First-principles data

magnesium sulfide [No. 160] was studied in PBEsol (remark: without LO-TO splitting), where its maximum zone-center phonon frequency (no LO-TO splitting) equals 408 cm-1. Measurements on MgS (Fm-3m) find a highest zone-centre phonon of 240 cm⁻¹ (infrared spectroscopy).